{"compound": "GaFe₄Ge₃", "space_group": "R3, no. 146", "method": "PBEsol", "lattice constant a [Å]": 6.483, "lattice constant c [Å]": 8.065}
{"compound": "Pd₅CrTe", "space_group": "P4/mmm, no. 123", "method": "r2SCAN", "remark": "not the ground state", "lattice constant a [Å]": 3.977, "lattice constant c [Å]": 7.451}
{"compound": "SnRe₃S₄Te₄", "space_group": "R3m, no. 160", "system": "As substituting for S (next to 3 Re), on 1 of 16 sublattice sites", "method": "r2SCAN", "lattice constant a [Å]": 7.085, "lattice constant c [Å]": 20.74, "mean distance from the doped site to its 3 nearest neighbours [Å]": 2.487, "change in volume per atom [%]": 0.175}
{"compound": "Ta₃HfC₂", "space_group": "P3̄m1, no. 164", "method": "r2SCAN", "lattice constant a [Å]": 6.293, "lattice constant c [Å]": 5.027}
{"compound": "α-Ti₃C₂Si", "system": "Mo substituting for Si, on 1 of 8 sublattice sites", "method": "r2SCAN", "lattice constant a [Å]": 3.059, "lattice constant c [Å]": 17.82, "mean distance from the doped site to its 6 nearest neighbours [Å]": 2.734, "change in volume per atom [%]": 0.232}
{"compound": "SnNb₆S₈", "space_group": "P3̄, no. 147", "method": "PBEsol", "lattice constant a [Å]": 9.474, "lattice constant c [Å]": 3.355}
{"compound": "Bi₄InTe₇", "space_group": "P3̄m1, no. 164", "method": "r2SCAN+D3(BJ)", "lattice constant a [Å]": 4.376, "lattice constant c [Å]": 24.56}
{"compound": "NbCeO₄", "space_group": "C2/c, no. 15", "method": "PBEsol", "lattice constant a [Å]": 7.034, "lattice constant b [Å]": 11.19, "lattice constant c [Å]": 5.111, "density [g/cm³]": 6.365, "mean distance to the nearest neighbour [Å]": 1.987, "β of the conventional cell [°]": 129.6, "measured": "a = 7.261, b = 11.403, c = 5.162 Å (single crystal, 100 K, single-crystal X-ray diffraction, on the paper's own axes)"}